{"formula": "1T-TiTe2", "sg": "P-3m1", "case": "sheet, 1 layer", "xc": "vdW-DF-C09", "density of states within about 0.2 eV of the Fermi level [states/eV per atom]": 0.479}
{"formula": "KH2PO3Te", "sg": "Cm", "case": "Ge substituting for P, 1 in 4", "xc": "DFT-r2SCAN", "theoretical widest gap near the Fermi level [eV]": 3.089, "theoretical gap between filled and empty levels [eV]": 0.000}
{"formula": "ordered K₀.₆Na₀.₄Cl", "sg": "Immm", "case": "(100)-oriented surface, film thickness 8.3 Å", "xc": "DFT-PBEsol", "surface energy [J/m2]": 0.29}
{"formula": "ZrTiSi2Ge2", "sg": "P2", "case": "Sc substituting for Zr (next to 6 Ge and 4 Si), 1 in 4", "xc": "PW91", "remark": "doubtful: it includes the strain energy of another functional's geometry", "substitution energy [eV]": 0.32}
{"formula": "TaMoS₂Se₂", "sg": "P3m1", "case": "neutral missing Se atom (next to 3 Ta), 24-atom simulation cell, with respect to the elemental phases", "xc": "vdW-DF-cx", "remark": "doubtful: it includes the strain energy of another functional's geometry", "defect formation energy [eV]": 2.46}
{"formula": "B1 YN", "case": "(110)-oriented surface, film thickness 3.4 Å", "xc": "DFT-PBEsol", "surface energy [J/m2]": 1.77}
{"formula": "V₂HfSi", "sg": "Fm3̄m", "case": "neutral missing Si atom, supercell of 32 atoms", "xc": "DFT-PBEsol", "remark": "doubtful: the average over energy may be far from the value at the Fermi level itself, and can even change the other way", "density of states within about 0.4 eV of the Fermi level [states/eV per atom]": 1.164}
{"formula": "ordered PbS₀.₅Se₀.₅", "sg": "R3̄m", "case": "neutral Pb on the Se site, supercell of 52 atoms", "xc": "DFT-HSE06", "remark": "doubtful: the step to a band edge, which was taken from another method's bands, may not hold here", "theoretical widest gap near the Fermi level [eV]": 0.260, "theoretical gap between filled and empty levels [eV]": 0.000, "measured": "undoped PbS0.5Se0.5 (alloy, Fm-3m): band gap 0.33 eV (300 K)"}